DFT (r2SCAN) run on ilmenite-type MgGeO3 finished: formation energy = -2.34 eV per atom [measured: MgGeO3 (phase not stated): formation enthalpy = -1208.3 kJ/mol (298 K)]
r2SCAN+rVV10 run on CaAgSb (No. 194) finished: formation energy = -0.78 eV per atom
r2SCAN+rVV10 run on RbCuTe (No. 129) finished: formation energy = -0.59 eV per atom
DFT (r2SCAN) run on Tb2Dy3S6 (No. 12) finished: formation energy = -2.38 eV per atom
r2SCAN+rVV10 run on ZnC2O4 (P21/c) finished: formation energy = -1.37 eV per atom [measured: formation enthalpy = -984.7 kJ/mol (powder)]
r2SCAN+rVV10 run on Cu2CdSiTe2S2 (Fmm2) finished: formation energy = -0.37 eV per atom
DFT (r2SCAN) run on Ba3Sb2O6 (No. 2) finished: formation energy = -2.40 eV per atom
DFT (r2SCAN) run on VFeCoGa (No. 216) finished: formation energy = -0.24 eV per atom
DFT (r2SCAN) run on BaCaMgP2 (No. 156) finished: formation energy = -1.21 eV per atom
r2SCANh run on monoclinic V2O3 finished: formation energy = -2.84 eV per atom [measured: V2O3 (R-3c): formation enthalpy = -290 kcal/mol (298 K)]
DFT (r2SCAN) run on Ti8RhCu3 (No. 123) finished: formation energy = -0.24 eV per atom
DFT (r2SCAN) run on Fe3Al8 (No. 15) finished: formation energy = -0.22 eV per atom
SCAN run on CaSc2O4 (No. 62) finished: formation energy = -3.73 eV per atom
DFT (r2SCAN) run on SrAg4Sb2 (R-3m) finished: formation energy = -0.36 eV per atom
DFT (r2SCAN) run on BaSrCeHfO6 (No. 2) finished: formation energy = -3.51 eV per atom
DFT (r2SCAN) run on beta-Li3PO4 finished: formation energy = -2.59 eV per atom [measured: formation enthalpy = -2096 kJ/mol, or -2.715 eV/atom (powder, 298.15 K, evaluated thermochemical data)]